Simulation summary

hexagonal In2CaP2 (P6_3/mmc)
functional: G₀W₀@r²SCAN
least direct gap by G0W0 from r2SCAN: 1.34 eV
excess of the least direct gap over the band gap by G0W0 from r2SCAN: 0.08 eV

monoclinic NaBa2InO6 (C2)
functional: r²SCAN
net moment: 0.00 μB/atom

PrSeCl (Pnma)
functional: PBE
remark: 4f moments left out
net moment: 0.00 μB/atom

cubic Ca7Ge (Fm-3m)
functional: r²SCAN
energy of formation: 0.01 eV/atom

monoclinic Mo2OHCl5 (Pm)
functional: r²SCAN+rVV10
energy of formation: -1.24 eV/atom

tetragonal MgLiKCl4 (I-4)
functional: r²SCAN+rVV10
energy of formation: -2.15 eV/atom

RuB (P-6m2)
functional: PBE
net moment: 0.00 μB/atom

Y13Ni2Al3 (Immm)
functional: r²SCAN
energy of formation: -0.20 eV/atom

rock salt SrS (Fm-3m)
functional: HSE06
bulk modulus in HSE06: 52 GPa
shear modulus in HSE06: 35 GPa
Young's modulus in HSE06: 85 GPa
observed: bulk modulus 58 GPa

Cs2MoCl4 (P4/mmm)
functional: HSE06
net moment: 0.00 μB/atom

monoclinic VFe2NiO6 (P2_1)
functional: r²SCAN
largest atomic moment: 3.70 μB
magnetisation: 0.00 T
lead of parallel spins over the best other order: -170 meV per magnetic atom

Hg2O (P2/c)
functional: r²SCAN+rVV10
energy of formation: -0.28 eV/atom

K2ClF (R-3m)
functional: r²SCAN+rVV10
calculated band gap: 5.61 eV

trigonal Pb2SeCl2 (P-3m1)
functional: HSE06
calculated band gap: 2.19 eV

monoclinic U2O3Cl4 (C2/m)
functional: r²SCAN+rVV10
largest atomic moment: 0.90 μB
magnetisation: 0.00 T
lead of parallel spins over the best other order: -11 meV per magnetic atom

triclinic Pd2Se3Cl (P-1)
functional: HSE06
calculated band gap: 1.38 eV

Al3AsO6 (P-3)
functional: r²SCAN+rVV10
calculated band gap: 4.48 eV

tetragonal TbB4 (P4/mbm), spin-restricted
functional: PBE
bulk modulus: 180 GPa
observed: TbB4 (P4/mbm): bulk modulus 176.1 GPa (powder, 295 K, diamond-cell XRD to 10 GPa)

monoclinic HgMg4Li5 (C2/m)
functional: r²SCAN
net moment: 0.00 μB/atom

monoclinic TcCoLa2O6 (P2_1/c)
functional: r²SCAN+U
largest atomic moment: 2.53 μB
magnetisation: 0.00 T
lead of parallel spins over the best other order: -99 meV per magnetic atom

tetragonal CuAcSrH6 (I4mm)
functional: r²SCANh
calculated least direct gap: 1.30 eV
density: 6.10 g/cm³
energy above competing phases: 26 meV/atom

rhombohedral InYSe2 (R-3m)
functional: HSE06
energy of formation: -1.47 eV/atom

monoclinic MnSeI (C2/m)
functional: r²SCAN+rVV10
density: 5.31 g/cm³
energy above competing phases: 103 meV/atom
cohesive energy: 3.18 eV/atom
states at Fermi level: 0.38 per eV per atom

Na2PbO3 (Immm)
functional: r²SCAN
bulk modulus: 84 GPa

triclinic CSCl6 (P-1)
functional: r²SCAN+D4
energy of formation: -0.22 eV/atom

hexagonal ThAs2O7 (P6_3/mmc)
functional: PBE
net moment: 0.00 μB/atom

GdCuSi (P63/mmc)
functional: PBE
largest atomic moment: 6.98 μB
magnetisation: 1.43 T
size of the spin polarisation at Fermi level: 69 %
lead of parallel spins over the best other order: 5 meV per magnetic atom
observed: GdCuSi (AlB2 type, P6/mmm): saturation moment per atom 2.3 μB

orthorhombic TiAlFeO5 (Cmc2_1)
functional: r²SCAN+U
largest atomic moment: 3.88 μB
magnetisation: 0.00 T
lead of parallel spins over the best other order: -95 meV per magnetic atom

orthorhombic NiRb2P2 (Cmcm)
functional: r²SCAN
electronic permittivity by r2SCAN: 6.74

HgTe (Pa-3)
functional: PBE
net moment: 0.00 μB/atom

hexagonal MgNa6S4 (P6_3mc), compare: mixture
functional: PBEsol against the same mixture
energy in PBEsol above the mixture of its competing phases: -4 meV per atom

SrCr2O4 (Fd-3m)
functional: PBE
energy of formation: -2.14 eV/atom